Relaxed structures from a DFT study of interstitial O in As2Se3 (P21/c)

They can include metastable forms and reference structures, such as a clean host or a free molecule. Learned potentials proposed many of the starting structures, and made any amorphous part.

A periodic cell (As24OSe36, charge -2), relaxed in r2SCAN+rVV10 with forces of up to 0.11 eV/Å left:
61
Lattice="0 9.9959 0 0.1042 0 12.0943 12.9675 0 0.0064" pbc="T T T"
As 0.766 3.602 0.15
As 3.779 6.839 0.122
As 8.054 6.767 0.144
As 12.359 6.753 0.229
Se 4.427 8.909 1.146
Se 0.06 8.84 1.205
Se 8.642 8.844 1.175
Se 2.254 2.057 1.318
Se 10.48 1.793 1.428
Se 6.284 1.997 1.437
O 12.882 3.901 1.805
Se 2.344 6.007 1.874
Se 6.517 5.957 1.858
Se 10.786 5.989 1.929
As 5.941 8.089 2.85
As 1.605 8.078 2.892
As 10.215 8.109 2.872
As 0.416 2.637 2.986
As 4.894 3.027 3.118
As 9.328 2.932 3.217
Se 4.265 0.927 4.122
Se 8.697 0.881 4.3
Se 0.244 6.915 4.548
Se 11.163 3.66 4.646
Se 8.873 7.041 4.615
Se 4.536 7.064 4.565
Se 1.896 3.784 4.665
Se 0.105 0.41 4.816
Se 6.525 3.816 4.754
As 2.68 1.811 5.781
As 7.126 1.825 5.917
As 11.554 1.68 6.058
As 1.572 8.186 6.197
As 10.345 8.175 6.225
As 5.91 8.292 6.195
Se 2.235 6.081 7.221
Se 10.926 6.072 7.237
Se 6.579 6.209 7.193
Se 4.269 3.02 7.268
Se 8.582 3.054 7.448
Se 12.882 3.061 7.627
Se 4.351 9.069 7.864
Se 8.813 9.055 7.914
Se 13.029 8.939 7.967
As 12.496 6.806 8.947
As 3.804 6.872 8.87
As 8.154 6.938 8.876
As 2.932 2.162 9.117
As 7.123 2.084 9.165
As 11.552 2.063 9.406
Se 6.647 4.174 10.235
Se 2.749 4.251 10.182
Se 10.802 4.144 10.4
Se 2.418 7.944 10.592
Se 6.774 7.974 10.599
Se 4.569 1.211 10.7
Se 11.122 7.916 10.651
Se 8.645 1.175 10.827
Se 0.18 1.486 11.077
As 4.949 3.264 11.843
As 9.235 3.165 12.004

A periodic cell (As24OSe36), relaxed in r2SCAN+rVV10 with forces of up to 0.38 eV/Å left:
61
Lattice="0 9.9959 0 0.1042 0 12.0943 12.9675 0 0.0064" pbc="T T T"
As 0.464 3.148 0.195
As 8.098 6.714 0.168
As 12.451 6.707 0.196
As 3.72 6.752 0.182
Se 0.072 8.816 1.168
Se 4.414 8.823 1.159
Se 8.776 8.772 1.183
Se 6.262 2.097 1.412
Se 10.585 1.937 1.51
Se 1.873 1.866 1.69
Se 6.547 5.942 1.889
Se 10.927 5.884 1.92
Se 2.23 5.983 1.95
As 10.322 8.012 2.885
As 1.635 8.12 2.882
As 5.983 8.084 2.852
As 9.159 2.98 3.203
As 4.891 3.102 3.159
As 0.467 2.915 3.36
Se 4.354 0.956 4.116
Se 8.545 0.87 4.188
Se 12.841 0.814 4.369
Se 8.9 7.02 4.604
Se 0.272 7.051 4.62
Se 4.579 7.113 4.594
Se 6.498 3.855 4.808
Se 2.083 3.788 4.918
Se 10.694 3.753 4.902
As 2.873 1.747 5.876
As 7.051 1.785 5.898
As 11.282 1.709 6.014
As 10.311 8.222 6.218
As 1.645 8.31 6.216
As 6.016 8.285 6.21
Se 6.641 6.206 7.225
Se 10.967 6.156 7.24
Se 2.411 6.253 7.195
Se 4.319 2.976 7.395
Se 8.502 2.957 7.51
Se 12.764 2.959 7.509
Se 4.532 9.135 7.943
Se 8.816 9.069 7.947
Se 0.117 9.041 7.962
As 8.215 6.939 8.914
As 12.524 6.9 8.935
As 3.936 6.993 8.921
As 2.87 1.946 9.091
As 7.115 1.96 9.25
As 11.511 1.952 9.319
Se 2.192 4.192 9.737
Se 6.589 4.106 10.215
Se 10.914 4.053 10.322
Se 2.465 7.96 10.627
Se 6.82 7.946 10.651
Se 11.129 7.894 10.669
Se 0.314 1.27 10.842
Se 8.671 1.18 10.927
Se 4.279 1.328 10.933
O 2.035 4.028 11.528
As 5.013 3.381 11.921
As 9.345 3.213 11.995

A periodic cell (As24OSe36, charge -1, atomic moments summing to 0.7 μB), relaxed in r2SCAN+rVV10 with forces of up to 0.19 eV/Å left:
61
Lattice="0 9.9959 0 0.1042 0 12.0943 12.9675 0 0.0064" pbc="T T T"
As 8.065 6.748 0.128
As 3.799 6.828 0.107
As 0.733 3.47 0.194
As 12.37 6.72 0.193
Se 8.669 8.821 1.149
Se 4.453 8.888 1.144
Se 0.063 8.797 1.178
Se 10.457 1.782 1.439
Se 2.184 1.909 1.442
Se 6.286 2.031 1.426
Se 6.535 5.932 1.846
Se 2.338 5.986 1.846
O 12.857 3.748 1.862
Se 10.801 5.952 1.901
As 5.977 8.067 2.836
As 10.226 8.071 2.849
As 1.635 8.064 2.855
As 0.543 2.668 3.138
As 4.912 3.057 3.128
As 9.296 2.942 3.203
Se 4.298 0.955 4.147
Se 8.671 0.895 4.289
Se 0.264 6.961 4.549
Se 12.899 0.489 4.555
Se 8.874 7.016 4.592
Se 4.554 7.072 4.552
Se 11.111 3.698 4.673
Se 1.993 3.855 4.743
Se 6.518 3.833 4.774
As 2.762 1.83 5.831
As 7.102 1.821 5.917
As 11.481 1.728 6.035
As 1.624 8.22 6.18
As 10.318 8.18 6.193
As 5.939 8.29 6.178
Se 2.261 6.15 7.221
Se 10.953 6.102 7.213
Se 6.583 6.213 7.193
Se 4.248 3.032 7.328
Se 8.542 3.045 7.473
Se 12.877 3.019 7.597
Se 0.101 9.015 7.929
Se 4.398 9.1 7.862
Se 8.815 9.053 7.905
As 3.842 6.931 8.876
As 8.168 6.936 8.872
As 12.511 6.877 8.909
As 7.106 2.054 9.191
As 2.858 2.185 9.173
As 11.55 2.027 9.395
Se 6.598 4.161 10.231
Se 2.603 4.291 10.176
Se 10.854 4.118 10.392
Se 11.123 7.921 10.634
Se 2.453 7.983 10.599
Se 6.786 7.97 10.591
Se 4.469 1.243 10.772
Se 8.645 1.173 10.834
Se 0.16 1.404 11.078
As 4.972 3.293 11.873
As 9.266 3.165 11.994

A periodic cell (As24OSe36, charge +2), relaxed in r2SCAN+rVV10 with forces of up to 0.18 eV/Å left:
61
Lattice="0 9.9959 0 0.1042 0 12.0943 12.9675 0 0.0064" pbc="T T T"
As 12.533 6.732 0.031
As 3.81 6.671 0.167
As 8.307 6.746 0.239
Se 4.497 8.727 1.186
Se 0.096 8.791 1.181
Se 8.997 8.818 1.251
Se 1.894 1.976 1.449
Se 6.224 2.012 1.526
Se 10.498 2.138 1.478
Se 11.069 5.878 1.827
Se 2.241 5.892 1.871
Se 6.775 5.917 1.928
As 10.708 8.06 2.769
As 1.724 8.024 2.866
As 6.082 8.024 2.87
As 4.654 2.956 3.168
As 0.548 3.061 3.161
As 9.106 3.125 3.184
Se 4.091 0.815 4.146
Se 8.584 1.005 4.185
Se 12.794 0.986 4.21
Se 4.687 6.983 4.59
Se 0.342 7.102 4.656
Se 10.863 3.981 4.781
Se 9.251 7.22 4.778
Se 2.078 3.798 4.873
Se 6.133 3.753 4.884
As 6.92 1.698 5.83
As 2.66 1.708 5.899
As 11.393 1.907 5.97
Se 8.901 5.025 6.202
As 6.129 8.126 6.192
As 1.86 8.276 6.216
As 10.616 8.447 6.397
Se 2.458 6.17 7.203
O 11.198 6.99 7.326
Se 6.756 6.089 7.421
Se 8.365 2.827 7.462
Se 4.129 2.89 7.494
Se 12.79 3.091 7.572
Se 4.685 8.986 7.946
Se 8.884 9.131 7.975
Se 0.472 9.157 8.006
As 12.441 7.042 8.649
As 3.957 6.879 8.937
As 8.427 7.006 9.027
As 2.763 1.906 9.243
As 11.362 2.027 9.251
As 6.815 1.933 9.41
Se 2.214 4.027 10.24
Se 10.709 4.131 10.234
Se 6.407 4.125 10.293
Se 2.538 7.901 10.631
Se 11.22 8.029 10.566
Se 6.966 7.928 10.715
Se 4.463 1.154 10.864
Se 12.871 1.218 10.948
Se 8.496 1.211 10.977
As 0.647 3.261 11.94
As 9.173 3.314 11.937
As 4.924 3.224 12.028

A periodic cell (As24OSe36, charge +1, atomic moments summing to 0.6 μB), relaxed in r2SCAN+rVV10 with forces of up to 0.19 eV/Å left:
61
Lattice="0 9.9959 0 0.1042 0 12.0943 12.9675 0 0.0064" pbc="T T T"
As 12.574 6.788 0.029
As 3.858 6.664 0.154
As 8.328 6.769 0.234
Se 0.3 8.84 1.084
Se 4.55 8.716 1.19
Se 8.91 8.873 1.226
Se 1.857 2.018 1.468
Se 6.179 1.976 1.519
Se 10.516 2.18 1.514
Se 11.094 6.053 1.843
Se 2.293 5.889 1.864
Se 6.807 5.901 1.921
As 1.801 8.037 2.84
As 10.67 8.246 2.752
As 6.117 7.995 2.886
As 4.651 2.938 3.173
As 0.516 3.103 3.19
As 9.13 3.177 3.223
Se 4.05 0.808 4.149
Se 8.635 1.044 4.217
Se 12.759 1.026 4.225
Se 4.702 6.934 4.578
Se 0.362 7.143 4.617
Se 9.348 7.251 4.691
Se 10.876 4.041 4.814
Se 6.147 3.707 4.889
Se 2.072 3.809 4.894
As 6.915 1.648 5.848
As 2.64 1.712 5.915
As 11.365 1.957 5.985
Se 8.894 5.047 6.214
As 6.141 8.074 6.191
As 1.892 8.263 6.199
As 10.606 8.474 6.382
Se 2.466 6.152 7.195
O 11.204 7.021 7.315
Se 6.726 6.031 7.413
Se 4.122 2.841 7.527
Se 8.255 2.763 7.558
Se 12.779 3.123 7.585
Se 4.706 8.963 7.94
Se 8.837 9.082 7.954
Se 0.507 9.16 7.986
As 12.446 7.061 8.634
As 3.995 6.849 8.913
As 8.403 6.945 8.996
As 11.337 2.047 9.246
As 2.672 1.905 9.256
As 6.881 1.75 9.423
Se 2.159 4.052 10.232
Se 10.687 4.144 10.243
Se 6.382 3.95 10.261
Se 11.245 8.061 10.55
Se 2.58 7.876 10.612
Se 6.959 7.895 10.692
Se 4.202 1.1 10.969
Se 8.605 1.162 11
Se 12.842 1.238 10.95
As 0.608 3.288 11.947
As 9.166 3.295 11.946
As 4.869 3.167 12.002

A periodic cell (As24OSe36, charge +1, atomic moments summing to 0.7 μB), relaxed in r2SCAN+rVV10 with forces of up to 0.35 eV/Å left:
61
Lattice="0 9.9959 0 0.1042 0 12.0943 12.9675 0 0.0064" pbc="T T T"
As 8.052 6.794 0.097
As 12.432 6.669 0.203
As 3.789 6.764 0.155
Se 8.737 8.833 1.143
Se 0.093 8.754 1.202
Se 4.329 8.822 1.236
Se 1.939 1.966 1.455
Se 6.286 1.996 1.462
Se 10.587 2.01 1.491
Se 2.26 5.844 1.839
Se 6.545 5.933 1.808
Se 10.823 5.889 1.862
As 5.967 8.037 2.842
As 10.281 8.032 2.827
As 1.661 7.942 2.853
As 0.548 3.006 3.177
As 4.872 3.019 3.175
As 9.163 3.028 3.189
Se 4.291 0.91 4.198
Se 8.6 0.929 4.223
Se 12.887 0.916 4.219
Se 0.239 6.946 4.609
Se 4.59 6.999 4.557
Se 8.86 7.066 4.554
Se 2.12 3.787 4.845
Se 6.421 3.843 4.84
Se 10.754 3.871 4.821
As 2.773 1.737 5.912
As 7.066 1.803 5.913
As 11.378 1.816 5.895
As 5.98 8.26 6.146
As 1.675 8.185 6.154
As 10.17 8.334 6.209
Se 2.409 6.156 7.226
Se 6.65 6.235 7.239
Se 11.512 5.57 7.399
O 10.281 6.97 7.377
Se 4.18 2.964 7.508
Se 8.474 3.047 7.499
Se 12.867 2.983 7.527
Se 8.595 9.276 7.837
Se 0.097 8.87 7.872
Se 4.462 9.118 7.859
As 3.954 7.012 8.907
As 8.184 7.128 8.9
As 12.958 6.767 9.063
As 2.807 1.932 9.241
As 7.098 2.012 9.234
As 11.372 1.991 9.266
Se 2.206 4.046 10.246
Se 6.547 4.111 10.273
Se 10.817 4.115 10.278
Se 11.26 7.771 10.54
Se 2.542 8.028 10.634
Se 6.729 8.059 10.643
Se 8.741 1.186 10.833
Se 4.386 1.183 10.907
Se 12.932 1.158 10.891
As 0.669 3.197 11.943
As 5.005 3.243 11.957
As 9.293 3.212 11.984

A periodic cell (As24OSe36), relaxed in r2SCAN+rVV10 with forces of up to 0.21 eV/Å left:
61
Lattice="0 9.9959 0 0.1042 0 12.0943 12.9675 0 0.0064" pbc="T T T"
As 3.864 6.714 0.249
As 12.469 6.766 0.16
O 7.313 5.61 1.01
Se 4.414 8.864 1.144
Se 8.61 8.648 1.216
Se 0.116 8.837 1.173
Se 6.233 2 1.463
Se 10.579 1.996 1.461
Se 1.913 2.07 1.453
Se 2.257 5.932 1.904
Se 10.95 5.919 1.878
Se 6.275 5.956 2.514
As 10.311 8.034 2.85
As 1.693 8.081 2.849
As 5.958 8.303 2.9
As 4.813 2.98 3.195
As 9.16 3.027 3.166
As 0.497 3.059 3.177
Se 4.163 0.886 4.193
Se 8.624 0.882 4.152
Se 12.898 0.932 4.175
Se 8.986 7.041 4.625
Se 0.31 7.081 4.595
Se 4.562 7.142 4.596
Se 6.399 3.681 4.891
Se 2.063 3.842 4.856
Se 10.695 3.812 4.868
As 7.077 1.62 5.891
As 2.688 1.783 5.908
As 11.374 1.754 5.893
As 6.051 8.22 6.228
As 10.421 8.239 6.21
As 1.744 8.256 6.215
Se 6.673 6.116 7.179
Se 2.376 6.182 7.237
Se 11.109 6.18 7.229
Se 4.151 2.944 7.501
Se 8.453 2.854 7.504
Se 12.772 2.965 7.508
Se 8.849 9.007 7.905
Se 4.55 9.019 7.966
Se 0.254 9.077 7.957
As 8.26 6.864 8.844
As 3.969 6.884 8.928
As 12.628 6.951 8.94
As 7.066 1.835 9.242
As 11.39 1.917 9.227
As 2.732 1.966 9.227
Se 6.524 3.988 10.185
Se 10.757 4.027 10.204
Se 2.17 4.098 10.212
Se 6.891 7.84 10.593
Se 11.189 7.985 10.622
Se 2.587 7.876 10.664
Se 8.639 1.075 10.919
Se 4.272 1.174 10.909
Se 12.964 1.19 10.915
As 4.984 3.228 11.913
As 9.26 3.159 11.927
As 0.629 3.269 11.915
As 8.465 6.614 12.061

A periodic cell (As24OSe36), relaxed in r2SCAN+rVV10 with forces of up to 0.53 eV/Å left:
61
Lattice="0 9.9959 0 0.1042 0 12.0943 12.9675 0 0.0064" pbc="T T T"
As 3.653 6.618 0.121
As 12.417 6.707 0.107
As 8.094 6.792 0.111
Se 0.121 8.735 1.164
Se 8.85 8.821 1.157
O 3.72 7.964 1.306
Se 4.96 9.385 1.328
Se 1.881 1.932 1.498
Se 6.283 2.047 1.527
Se 10.542 2.021 1.506
Se 2.066 5.681 1.752
Se 10.886 5.851 1.817
Se 6.51 6.104 1.824
As 1.685 7.84 2.807
As 10.383 7.968 2.849
As 6.368 8.235 2.97
As 0.484 2.967 3.215
As 4.775 3.015 3.247
As 9.157 3.057 3.228
Se 8.539 0.945 4.228
Se 12.872 0.856 4.238
Se 4.186 0.894 4.252
Se 4.71 7.223 4.478
Se 0.223 6.924 4.566
Se 8.973 6.964 4.574
Se 2.033 3.8 4.875
Se 10.736 3.792 4.898
Se 6.335 3.857 4.884
As 11.358 1.725 5.937
As 7.011 1.805 5.93
As 2.715 1.775 5.96
As 1.643 8.18 6.124
As 10.351 8.208 6.178
As 6.023 8.306 6.227
Se 2.368 6.156 7.17
Se 6.659 6.223 7.218
Se 10.935 6.157 7.253
Se 8.415 3.001 7.545
Se 12.757 2.96 7.539
Se 4.108 2.991 7.567
Se 0.155 9.044 7.853
Se 4.445 9.09 7.912
Se 8.838 9.091 7.891
As 3.893 6.947 8.873
As 12.534 6.939 8.887
As 8.218 6.986 8.904
As 11.357 1.941 9.256
As 2.693 1.961 9.265
As 7.034 1.954 9.263
Se 2.106 4.056 10.29
Se 6.416 4.059 10.277
Se 10.799 4.063 10.265
Se 2.456 7.915 10.569
Se 6.79 8.012 10.613
Se 11.134 7.955 10.598
Se 4.26 1.13 10.926
Se 12.916 1.131 10.921
Se 8.601 1.196 10.943
As 0.588 3.168 11.993
As 4.908 3.188 11.974
As 9.269 3.251 11.979

A periodic cell (As24OSe36, charge -1, atomic moments summing to 0.7 μB), relaxed in r2SCAN+rVV10 with forces of up to 0.31 eV/Å left:
61
Lattice="0 9.9959 0 0.1042 0 12.0943 12.9675 0 0.0064" pbc="T T T"
As 8.111 6.843 0.13
As 3.878 6.927 0.1
As 12.337 6.652 0.221
Se 0.039 8.717 1.216
Se 8.69 8.9 1.208
Se 4.498 8.966 1.193
Se 1.939 2 1.425
Se 10.605 2.012 1.49
Se 6.247 2.113 1.488
Se 2.382 5.948 1.709
Se 10.645 5.932 1.84
Se 6.562 5.995 1.829
O 0.255 4.601 2.458
As 1.675 7.967 2.837
As 10.242 8.045 2.872
As 6.019 8.106 2.861
As 9.239 3.034 3.234
As 0.559 3.124 3.184
As 4.814 3.09 3.204
Se 8.574 0.926 4.221
Se 4.235 0.954 4.181
Se 12.912 0.646 4.43
Se 0.331 6.887 4.56
Se 8.872 7.005 4.61
Se 4.591 7.079 4.566
Se 10.847 3.714 4.881
Se 6.402 3.847 4.869
Se 2.107 3.867 4.91
As 2.696 1.781 5.891
As 7.058 1.799 5.919
As 11.424 1.623 5.964
As 1.602 8.241 6.157
As 10.342 8.168 6.192
As 5.994 8.287 6.178
Se 2.348 6.222 7.249
Se 6.623 6.231 7.237
Se 10.963 6.109 7.252
Se 4.156 2.994 7.502
Se 8.48 3.006 7.515
Se 12.803 2.92 7.563
Se 0.08 9.023 7.899
Se 8.865 9.095 7.901
Se 4.473 9.163 7.863
As 12.533 6.897 8.926
As 8.206 7.001 8.901
As 3.885 7.059 8.902
As 2.777 1.988 9.225
As 7.056 2.03 9.245
As 11.413 1.923 9.277
Se 2.185 4.091 10.225
Se 6.495 4.147 10.26
Se 10.816 4.052 10.261
Se 11.137 7.913 10.649
Se 2.471 8.056 10.616
Se 6.836 8.086 10.591
Se 4.374 1.231 10.894
Se 8.6 1.207 10.923
Se 13.001 1.159 10.926
As 0.656 3.235 11.95
As 9.302 3.238 11.984
As 4.939 3.297 11.953

A periodic cell (As24OSe36, charge -2), relaxed in r2SCAN+rVV10:
61
Lattice="0 9.9959 0 0.1042 0 12.0943 12.9675 0 0.0064" pbc="T T T"
As 12.556 6.768 0.114
As 3.742 6.662 0.166
As 8.212 6.703 0.153
Se 4.496 8.707 1.172
Se 8.808 8.782 1.176
Se 12.926 9.118 1.345
Se 10.573 2.143 1.396
Se 6.215 1.869 1.503
Se 2.298 1.768 1.635
Se 10.996 5.931 1.841
Se 2.091 6.006 1.81
Se 6.694 5.819 1.86
As 6.05 7.925 2.844
As 10.462 8.059 2.818
As 1.553 8.248 2.792
As 0.794 2.834 3.069
As 4.704 2.802 3.192
As 9.178 3.051 3.175
Se 8.668 0.905 4.165
Se 12.939 0.881 4.328
Se 4.3 0.726 4.353
Se 4.631 6.911 4.555
Se 8.981 7.026 4.562
Se 0.269 7.069 4.559
Se 10.786 3.852 4.798
Se 2.194 3.721 4.885
Se 6.335 3.69 4.857
As 7.071 1.669 5.861
As 11.424 1.843 5.932
As 2.775 1.694 5.99
As 6.056 8.111 6.164
As 1.681 8.247 6.161
As 10.328 8.24 6.179
Se 6.701 6.064 7.23
Se 2.329 6.171 7.183
Se 11.009 6.186 7.208
Se 8.439 2.875 7.515
Se 4.219 2.896 7.559
Se 12.764 3.082 7.568
Se 4.547 9.007 7.873
Se 8.767 9.03 7.889
Se 0.21 9.097 7.91
As 3.909 6.895 8.863
As 8.266 6.893 8.892
As 12.573 6.957 8.895
As 7.003 1.846 9.213
As 2.752 1.965 9.285
As 11.377 2.004 9.266
Se 10.269 4.041 10.005
Se 6.415 3.954 10.241
Se 2.455 4.162 10.182
Se 6.837 7.841 10.634
Se 2.519 7.901 10.605
Se 11.171 7.959 10.588
Se 4.309 1.05 10.906
Se 8.516 1.053 10.93
Se 12.92 1.575 11.026
O 12.648 5.041 11.322
As 9.087 3.175 11.894
As 0.748 3.77 11.935
As 4.897 3.09 11.995

A periodic cell (As24OSe36, charge -2), relaxed in r2SCAN+rVV10 with forces of up to 0.13 eV/Å left:
61
Lattice="0 9.9959 0 0.1042 0 12.0943 12.9675 0 0.0064" pbc="T T T"
As 8.086 6.701 0.056
As 12.396 6.847 0.103
As 3.789 6.695 0.164
Se 8.685 8.731 1.147
Se 4.506 8.717 1.178
Se 0.063 8.863 1.219
Se 10.628 2.096 1.449
Se 1.921 2.045 1.465
Se 6.267 1.953 1.463
Se 6.533 5.756 1.684
Se 10.907 5.885 1.731
Se 2.189 5.934 1.865
As 6.137 7.836 2.837
As 1.673 8.078 2.85
As 10.069 7.833 2.971
As 4.842 2.966 3.17
As 0.418 3.075 3.204
As 9.344 3.276 3.221
Se 4.205 0.852 4.152
Se 12.864 0.94 4.18
Se 8.783 1.026 4.192
Se 8.568 6.756 4.399
Se 4.641 6.894 4.534
Se 0.295 7.153 4.634
Se 10.946 4.125 4.676
Se 6.399 3.742 4.842
Se 2.07 3.811 4.839
As 7.153 1.694 5.846
As 2.693 1.735 5.859
As 11.3 1.742 5.906
As 6.085 8.095 6.128
As 1.875 8.208 6.225
As 10.252 8.729 6.152
O 11.328 0.025 6.741
Se 11.067 6.569 7.111
Se 2.446 6.092 7.205
Se 6.667 6.062 7.235
Se 4.172 2.883 7.461
Se 8.501 2.923 7.489
Se 12.806 2.957 7.513
Se 4.576 8.982 7.872
Se 8.587 9.152 7.93
Se 0.707 9.095 8.119
As 8.242 6.967 8.841
As 3.968 6.884 8.911
As 12.584 7.053 8.883
As 2.756 1.929 9.208
As 7.114 1.917 9.234
As 11.422 1.966 9.219
Se 6.47 4.032 10.212
Se 2.251 4.061 10.222
Se 10.818 4.1 10.196
Se 2.541 7.919 10.607
Se 6.783 7.917 10.561
Se 11.156 8.095 10.565
Se 4.332 1.105 10.868
Se 8.68 1.197 10.927
Se 12.992 1.215 10.906
As 4.963 3.15 11.933
As 0.689 3.266 11.935
As 9.325 3.277 11.94

A periodic cell (As24OSe36, charge -2), relaxed in r2SCAN+rVV10 with forces of up to 0.13 eV/Å left:
61
Lattice="0 9.9959 0 0.1042 0 12.0943 12.9675 0 0.0064" pbc="T T T"
As 3.906 6.553 0.037
As 8.159 6.983 0.134
As 12.388 6.74 0.189
Se 4.33 8.716 1.177
Se 0.057 8.768 1.245
Se 8.729 8.953 1.32
Se 1.936 2.042 1.459
Se 6.302 2.095 1.462
Se 10.612 2.19 1.469
Se 6.597 5.975 1.782
Se 10.752 5.957 1.867
Se 1.758 5.585 1.99
As 1.51 7.721 2.92
As 5.892 8.027 2.86
As 10.32 8.07 2.921
As 0.571 3.132 3.184
As 4.856 3.092 3.177
As 9.213 3.158 3.216
Se 4.287 0.94 4.139
Se 12.937 0.909 4.203
Se 8.603 1.009 4.153
Se 4.568 6.972 4.64
Se 8.884 7.091 4.636
Se 12.928 7.017 4.667
Se 2.158 3.785 4.876
Se 10.788 3.837 4.914
Se 6.395 3.858 4.894
As 2.744 1.688 5.88
As 11.433 1.727 5.889
As 7.084 1.782 5.892
As 1.5 8.127 6.211
As 10.386 8.253 6.194
As 5.907 8.233 6.276
Se 1.94 6.126 7.302
Se 10.875 6.216 7.337
Se 6.721 6.246 7.356
Se 4.172 2.872 7.506
Se 12.837 2.943 7.518
Se 8.496 2.956 7.511
Se 13.006 9.127 7.946
Se 8.861 9.219 7.85
Se 4.374 8.935 7.996
As 12.548 6.992 8.956
As 8.309 7.174 8.965
As 3.935 6.705 9.063
As 2.782 1.842 9.225
As 11.417 1.969 9.244
As 7.159 1.876 9.261
Se 6.475 4.001 10.135
Se 2.224 3.998 10.173
Se 10.866 4.138 10.196
Se 2.398 7.745 10.642
Se 7.075 8.405 10.646
O 5.026 6.39 10.671
Se 11.127 8.061 10.691
Se 4.353 1.119 10.921
Se 12.95 1.192 10.944
Se 8.73 1.253 10.99
As 4.983 3.223 11.9
As 0.692 3.266 11.922
As 9.322 3.384 11.919

A periodic cell (As24OSe36, charge -1, atomic moments summing to 0.7 μB), relaxed in r2SCAN+rVV10:
61
Lattice="0 9.9959 0 0.1042 0 12.0943 12.9675 0 0.0064" pbc="T T T"
As 3.843 6.683 0.139
As 8.136 6.659 0.073
As 12.515 6.837 0.081
Se 4.582 8.713 1.158
Se 8.767 8.683 1.156
Se 0.159 8.863 1.192
Se 6.215 1.932 1.455
Se 1.863 2.099 1.462
Se 10.567 2.109 1.491
Se 6.567 5.74 1.708
Se 11.041 5.858 1.73
Se 2.264 5.935 1.853
As 6.135 7.828 2.826
As 1.751 8.079 2.842
As 10.264 7.829 2.901
As 4.81 2.953 3.172
As 0.46 3.09 3.213
As 9.059 3.162 3.15
Se 4.182 0.844 4.166
Se 12.907 0.945 4.18
Se 8.651 0.956 4.174
Se 8.829 6.655 4.393
Se 4.664 6.874 4.527
Se 0.344 7.161 4.609
Se 10.423 4.211 4.75
Se 6.362 3.727 4.858
Se 2.094 3.811 4.854
As 2.696 1.736 5.888
As 7.078 1.67 5.872
As 11.321 1.771 5.869
As 6.106 8.069 6.125
As 1.918 8.212 6.208
As 10.225 8.792 6.174
O 11.237 0.184 6.8
Se 11.107 6.651 7.07
Se 6.74 6.041 7.212
Se 2.479 6.099 7.201
Se 4.156 2.895 7.501
Se 8.469 2.878 7.502
Se 12.727 2.997 7.508
Se 4.642 8.977 7.866
Se 8.607 9.152 7.97
Se 0.714 9.114 8.077
As 8.296 6.94 8.839
As 4.017 6.876 8.893
As 12.637 7.065 8.86
As 2.705 1.952 9.223
As 11.342 1.988 9.232
As 7.073 1.888 9.258
Se 6.455 4.018 10.217
Se 2.189 4.092 10.216
Se 10.781 4.123 10.214
Se 2.607 7.933 10.592
Se 6.843 7.879 10.574
Se 11.223 8.07 10.57
Se 4.249 1.127 10.908
Se 8.665 1.183 10.94
Se 12.931 1.23 10.91
As 4.938 3.176 11.939
As 0.612 3.303 11.906
As 9.284 3.27 11.943
